DFT results

Cl4Ti in P2_1/c; vdW-DF2; volume: 31.1 Å³/atom [experiment: volume 29.62 Å³/atom (150 K, diffraction)]
Ru2Si3 in Pbcn; DFT (PBEsol); volume: 13.6 Å³/atom [experiment: volume 13.45 Å³/atom (diffraction)]
AgI in F-43m; r2SCAN meta-GGA; volume: 35.5 Å³/atom [experiment: volume 34.31 Å³/atom (diffraction)]
antifluorite Mg2Si; AM05; volume: 21.1 Å³/atom [experiment: volume 21.34 Å³/atom (diffraction)]
rock-salt CTi; MS2; volume: 10.1 Å³/atom [experiment: volume 10.13 Å³/atom (diffraction)]
P2Pd3S8 in P-3m1; AM05; volume: 25.5 Å³/atom [experiment: volume 22.54 Å³/atom (diffraction)]
A15 Cr3Ga in Pm-3n; revPBE+D3; volume: 11.6 Å³/atom [experiment: volume 12.58 Å³/atom (diffraction)]
CaMgSi in Pnma; optB86b-vdW; volume: 22.5 Å³/atom [experiment: volume 22.93 Å³/atom (296 K, diffraction)]
IrSn2 in Fm-3m; r2SCAN0; volume: 20.9 Å³/atom [experiment: volume 21.22 Å³/atom (diffraction)]
rock-salt LaSe; PET-OMATPES (a learned potential that was trained on r2SCAN), at its own relaxed structure and not DFT's; volume: 28.3 Å³/atom [experiment: volume 27.65 Å³/atom (diffraction)]
tetragonal InSe2Tl in I4/mcm; BEEF-vdW; volume: 30.7 Å³/atom [experiment: volume 27.77 Å³/atom (diffraction)]
melilite-type Ca2O7Si2Zn; DFT-LDA; volume: 12.1 Å³/atom [experiment: volume 12.80 Å³/atom (diffraction)]